{"formula": "YNbN2", "sg": "P63/mmc", "xc": "r²SCAN", "net magnetic moment [μB per atom]": 0.00}
{"formula": "La2MoO6", "sg": "I41/acd", "xc": "r²SCAN", "volume [Å³ per atom]": 15.0, "observed": "La2MoO6 (I-42m): volume 14.85 Å³/atom (diffraction)"}
{"formula": "perovskite calcium ferrate(IV)", "sg": "#62", "xc": "r2SCAN+U", "volume [Å³ per atom]": 10.7}
{"formula": "BaBe8As2P4", "sg": "I-4m2", "xc": "HSE", "calculated band gap [eV]": 0.38}